First-principles data

## MnPS3 [C2/m]
HSEsol results
calculated electronic band gap: 2.96 eV
expt.: band gap = 3.0 eV

## perovskite MgKF3 [Pm-3m]
r²SCANh results
bulk modulus K: 80 GPa
expt.: bulk modulus = 75.11 GPa (perovskite, single crystal, 293 K, adiabatic, ultrasonic pulse)

## cubic SrF2
revPBE+D3 results
volume per atom: 16.8 Å3/atom
expt.: volume = 16.26 Å³/atom (diffraction)

## CdTl4I6 [P4/mnc]
r²SCAN-L results
ΔEf: -0.76 eV per atom

## KTaO3 [Pm-3m], on the r2SCAN structure
PBE0 results
calculated electronic band gap: 4.32 eV
expt.: band gap = 3.6 eV (powder, diffuse reflectance absorption spectroscopy)

## W5B21 [P63/m]
PBE0 results
ΔEf: -0.23 eV per atom

## rhombohedral perovskite CsGeBr3
vdW-DF-cx results
ΔEf: -1.16 eV per atom

## lorandite (TlAsS2)
OFR2 results
ΔEf: -0.29 eV per atom

## rhombohedral perovskite CsGeCl3
r²SCAN+D3 results
unit-cell parameter a: 7.613 Å
c: 9.364 Å

## wurtzite MgTe [P63mc], on the r2SCAN+rVV10 structure
G₀W₀@r²SCAN results
calculated direct band gap: 4.14 eV
expt.: band gap = 3.49 eV (β, wurtzite, direct)

## Ta2K3AsS11 [Cc]
DFT-r2SCAN results
calculated electronic band gap: 2.13 eV
expt.: optical gap = 2.21 eV (powder, electronic absorption spectroscopy)

## 3R-InCuO2
BLYP results
remark: the highest of several in any direction
LO phonon frequency at Γ: 640 cm^-1

## bromellite (BeO)
DFT-r2SCAN results
remark: the highest polar mode's
transverse optical phonon frequency at the Γ point: 714 cm^-1
expt.: zone-centre TO phonon = 678 cm⁻¹ (wurtzite, A1, Raman spectroscopy)

## Fe2Ge3 [P-4c2]
revPBE results
magnetic moment per atom: 0.00 μ_B/atom

## double perovskite WMgBa2O6 [Fm-3m]
HSEsol results
calculated direct band gap: 4.47 eV

## grossite Al4CaO7
HSE06+D3 results
calculated direct band gap: 5.97 eV

## rock-salt TiN [Fm-3m]
optB86b-vdW results
longitudinal wave velocity vl: 10.1 km s⁻¹
shear wave velocity: 6.00 km s⁻¹
characteristic Debye temperature Θ: 933 K
expt.: longitudinal speed of sound = 9.4 km/s (Brillouin scattering), transverse speed of sound = 5.72 km/s (Brillouin scattering), Debye temperature = 636 K (rock-salt (B1))

## CeRu2Si2 [I4/mmm]
RPBE results
site-resolved spin magnetic moment of Ce: 0.51 μ_B

## CdSiP2 chalcopyrite
DFT-r2SCAN results
longitudinal wave velocity vl: 5.96 km s⁻¹
shear wave velocity: 3.29 km s⁻¹
characteristic Debye temperature Θ: 391 K
expt.: Debye temperature = 282 K (chalcopyrite)

## mixed-valence perovskite AuCsBr3
SCAN results
ΔEf: -1.03 eV per atom

## chalcopyrite ZnSiAs2 [I-42d], on the r2SCAN structure
r²SCAN with independent particles and HSE06's gap results
optical dielectric constant: 10.4
expt.: electronic permittivity = 10.308 (in the basal plane)

## TiNiSb [F-43m]
DFT-PBE results
site-resolved spin magnetic moment of Ti: 0.00 μ_B

## GaAgTe2 [I-42d]
DFT-PBE results
ΔEf: -0.29 eV per atom
expt.: formation enthalpy = -119.6 kJ/mol (298 K, EMF)

## cotunnite-type SnCl2 [Pnma], on the r2SCAN+rVV10 structure
evGW0 results
calculated electronic band gap: 4.97 eV
expt.: band gap = 3.9 eV (300 K, diffuse reflectance)

## Ag2KSbS4 [I-42m], on the r2SCAN+rVV10 structure
HSE06 with spin-orbit coupling results
calculated electronic band gap: 1.27 eV

## columbite Nb2CoO6, on the r2SCAN+rVV10 structure
DFT-HSE06 results
remark: on the structure from r²SCAN+rVV10
optical dielectric constant: 5.06

## rock-salt HfN [Fm-3m]
revPBE results
unit-cell parameter a: 4.567 Å
expt.: a = 4.51 Å (cubic, powder)

## langbeinite-type Tl2Cd2S3O12
r²SCAN+rVV10 results
bulk modulus K: 40 GPa

## rock-salt KBr [Fm-3m]
DFT-PBEsol results
unit-cell parameter a: 6.551 Å
expt.: a = 6.597 Å (rock salt)

## delafossite CuGaO2 [R-3m]
r²SCAN+D4 results
unit-cell parameter a: 2.954 Å
c: 17.120 Å
expt.: a = 2.98 Å (delafossite)

## hexagonal VB2
RPBE results
G_iso: 233 GPa
E_iso: 543 GPa
aggregate Poisson's ratio: 0.168
C11: 659 GPa
C12: 115 GPa
C13: 117 GPa
expt.: Young's modulus = 510 GPa

## monteponite (CdO)
SCAN results
transverse optical phonon frequency at the Γ point: 268 cm^-1
expt.: zone-centre TO phonon = 270 cm⁻¹ (cubic)